Computed values

* WSSe (space group P-3m1), sheet, 2 layers: DFT (PBE) computed VBM–CBM gap 1.1 eV; vs observed: WSSe (P3m1): optical gap = 1.84 eV (film, 1 layer, photoluminescence band centre)
* trigonal PbSi3C3Sn (space group P3m1): rev-vdW-DF2 average volume per atom 15 Å³/atom
* orthorhombic CoNi3Si8 (space group Pmmm): TPSS density of states within about 0.4 eV of the Fermi energy 0.187 states/eV per atom
* MgCdS2 (space group P3m1), (11-20) surface, 4.1 Å film: DFT (LDA) valence band maximum below the vacuum level 6.6 eV
* tetragonal La2Sb (space group I4/mmm), (100) facet, t_film = 9.3 Å: DFT (PBEsol) vacuum work function 2.1 eV
* orthorhombic CoTe2 (space group Pnnm), (010) facet, t_film = 18.6 Å: DFT (LDA) computed VBM–CBM gap 0.0 eV; vs observed: bulk CoTe2 (Pnnm): band gap = 0 eV (a metal, no gap)
* monoclinic Hg3S2Se (space group Cm), (010) facet, t_film = 19.0 Å: hybrid DFT (HSE06) valence band maximum below the vacuum level 5.8 eV
* cubic HfSiO4 (space group F-43m), (110) facet, t_film = 8.7 Å: DFT (PBEsol) valence band maximum below the vacuum level 5.9 eV
* trigonal CdSiNSb (space group P3m1), (11-20) facet, t_film = 7.8 Å: DFT (PBEsol) E_vac − E_CBM 3.9 eV
* monoclinic MoTe2, nanosheet, 2 layers thick: PBE+D3(BJ) vacuum work function 4.4 eV; vs observed: MoTe2 (1T' (monoclinic), P21/m): work function = 4.5 eV (film, UPS)
* In4Se3S (space group Cm), sheet, 1 layer: HSE06@PBE computed VBM–CBM gap 2.4 eV
* tetragonal TiTa2Co9 (space group P4/mmm): DFT (PBEsol) unit-cell parameter a 3.570 Å, c lattice constant 10.68 Å
* orthorhombic Cd3In (space group Immm), (010) facet, t_film = 8.3 Å: PET-OMAD-S (machine-learned potential) E_surf 0.4 J m-2
* orthorhombic TaMo (space group Cmmm), Mn atom occupying a Mo lattice site, Mn doping level: 25%: DFT (r2SCAN) density of states within about 0.4 eV of the Fermi energy 0.639 states/eV per atom
* orthorhombic W2MoSi6 (space group C222), (001) facet, t_film = 6.6 Å: DFT (PBEsol) vacuum work function 4.5 eV
* trigonal CdZn5S5O (space group P3m1): SevenNet-0 (machine-learned potential) heat of formation -0.8 eV/atom
* TiO2 (space group Pnma), (010) surface, 3.7 Å film: RPBE+U valence band maximum below the vacuum level 7.7 eV; vs observed: TiO2 (anatase, I41/amd): ionisation energy = 7.3 eV (valence band maximum relative to vacuum)
* YBi2O4Cl (space group P4/mmm), Cd substituting for Bi, 25% Cd: AM05 (remark: doubtful) total spin moment per cell 0.063 μ_B, maximum local spin moment 0.012 μ_B
* trigonal GaBNSb (space group P3m1): PET-MAD-S 1.6 (machine-learned potential) G_H 58.23 GPa, E_VRH 146.1 GPa, elastic stiffness coefficient c11 215.5 GPa, elastic stiffness coefficient c12 58.11 GPa, elastic stiffness coefficient c13 29.02 GPa, elastic stiffness coefficient c33 231.0 GPa
* monoclinic ordered Ga0.75Al0.25N (space group Cm), (010) facet, t_film = 6.3 Å: DFT (PBEsol) valence band maximum below the vacuum level 5.9 eV
* BiInAsSb (space group R3m): DFT (PBEsol) average volume per atom 27 Å³/atom
* Mg2CdZn2O5 (space group R3m), neutral Zn interstitial, 30-atom cell, from the pure elements: DFT (r2SCAN) (remark: doubtful: it includes the strain energy of another functional's geometry) E_f 2.2 eV
* tetragonal TiAl (space group P4/nmm), (100) facet, t_film = 8.4 Å: DFT (r2SCAN) nearest-neighbor distance averaged over all atoms 2.686 Å, height difference between the highest and lowest nuclei in the film 6.889 Å, separation of the closest pair of atoms 2.575 Å
* triclinic HfTiZr2O8 (space group P-1): vdW-DF-cx computed VBM–CBM gap 2.5 eV